Computed values

[r²SCAN] tetragonal RuAl2 (I4/mmm): density = 6.26 g cm⁻³, signed distance to the hull of all other phases (positive above) = 20 meV atom⁻¹, atomisation energy per atom = 5.24 eV/atom, density of states at the Fermi level = 0.04 per eV per atom [measured: RuAl2 (Fddd): density = 6.206 g/cm³ (X-ray)]
[r²SCAN+rVV10] tetragonal SrNi2Sb2 (I4/mmm), (103) slab, spin-unpolarized: work function φ = 3.91 eV
[r²SCAN] PdCu3 (R-3m): modulus of rigidity (G) = 61 GPa, elastic modulus = 163 GPa
[r²SCAN] hexagonal Zr5Pb3 (P6_3/mcm), (10-12) slab: surface energy = 1.37 J/m²
[r²SCAN] tetragonal ThPtGa3 (I4mm): magnetization M = 0.00 Bohr magnetons per atom
[r²SCAN] hexagonal LaNi6Ge4 (P-6m2): formation energy from the elements = -0.43 eV/atom
[HSE] rhombohedral La2BiMn6Rh7O24 (R-3): theoretical electronic band gap = 2.11 eV
[r²SCAN] tetragonal AgCuHgSiS4 (I-4): high-frequency dielectric constant ε∞ (r2SCAN) = 8.02
[HSE] Ti2ZnN (Cmcm): theoretical electronic band gap = 0.00 eV
[r²SCAN0] rhombohedral Ca8Pt6BNF48 (R-3), spin-unpolarized: formation energy from the elements = -2.52 eV/atom
[the RPA on parting layers (on PBEsol's orbitals, with r²SCAN+rVV10's spacing and relaxation)] Bi2GeS4 (R-3m): RPA exfoliation energy = 18.4 meV Å⁻²
[r²SCAN] BaGd2Si3O10 (P21/m), neutral Si vacancy: vacancy-induced change in total magnetic moment = 0.00 μB
[r²SCAN+U] Ca8AlCr7F40 (P-1): density = 3.12 g cm⁻³, signed distance to the hull of all other phases (positive above) = 8 meV atom⁻¹
[r²SCAN+rVV10] cubic CaIn2O4 (Fd-3m): magnetization M = 0.00 Bohr magnetons per atom
[r²SCAN+rVV10] monoclinic Cs2TaNiTe4 (C2/c): density = 5.50 g cm⁻³, signed distance to the hull of all other phases (positive above) = 54 meV atom⁻¹, atomisation energy per atom = 3.86 eV/atom
[HSE] tetragonal Zn3BeO4 (I-42m): formation energy from the elements = -1.82 eV/atom
[r²SCAN] A-type Dy2O3: modulus of rigidity (G) = 55 GPa, elastic modulus = 147 GPa [measured: Dy2O3 (Ia-3): shear modulus = 65 GPa (ceramic, 298 K, extrapolated to zero porosity), Young's modulus = 160 GPa (ceramic)]
[SCAN] monoclinic Li3Sc(BO3)2 (P2_1/c): formation energy from the elements = -2.83 eV/atom
[r²SCAN] orthorhombic Hf24Ge15Bi (Imm2): bulk elastic modulus = 140 GPa
[r²SCAN+rVV10] monoclinic Hg3TeSe2 (Cc), (33-1) slab: surface energy = 0.29 J/m²
[r²SCAN+rVV10] tetragonal Zr2Sb (I4/mmm): bulk elastic modulus = 116 GPa
[r²SCAN] orthorhombic LaCoNi4 (Cmmm): elongation of the equilibrium morphology = 1.09, Wulff shape flatness = 1.03, area fraction of the dominant facet family in the Wulff shape = 24 %, mean specific surface energy of the Wulff polyhedron = 1.79 J/m², E_f of a 5 nm nanoparticle = 0.026 eV/atom, particle sphericity from the Wulff construction = 0.97
[r²SCAN] rhombohedral Ca3Ag2Al7 (R-3m), (10-11) slab: work function φ = 3.06 eV
[r²SCAN] tetragonal ordered RhIn0.75Ga0.25 (P4/mmm), (104) slab: surface energy = 1.26 J/m²
[r²SCAN] orthorhombic TiPtSi (Pnma), nitrogen interstitial defect (N_i): binding energy (BE) of one additional N atom = -0.51 eV, effective volume of one added nitrogen atom = 9.0 Å³, ΔM_tot of the cell on adding one N atom = 0.00 μB
[HSE] monoclinic LiGeSbSe3 (P2_1): theoretical electronic band gap = 0.69 eV
[the study of a defect (r²SCAN, against HSE06's band edges)] trigonal ordered Ge0.5Si0.5O2 (P3_121), magnesium interstitial defect (Mg_i): energy of formation of the defect with the Fermi energy at the gap centre, in the growth limit that favours it = 1.43 eV, midgap interstitial formation energy E_form relative to the elemental phase = -2.15 eV
[r²SCAN] orthorhombic CdAsP (Pna2_1), elements: metals: lowest E_f (antisite pair) = 2.05 eV
[r²SCAN+D4] La2O2Se (P-3m1): V/N = 20.6 Å³ per atom [measured: volume = 20.44 Å³/atom (diffraction)]
[r²SCAN] hexagonal ZrFe3Ge2 (P6/mmm): V/N = 14.6 Å³ per atom
[r²SCAN] monoclinic Rh2InTe (P2_1/c), (110) slab: work function φ = 4.64 eV
[r²SCAN+rVV10] monoclinic Zr5Se8 (Cm), (100) slab: surface energy = 0.17 J/m²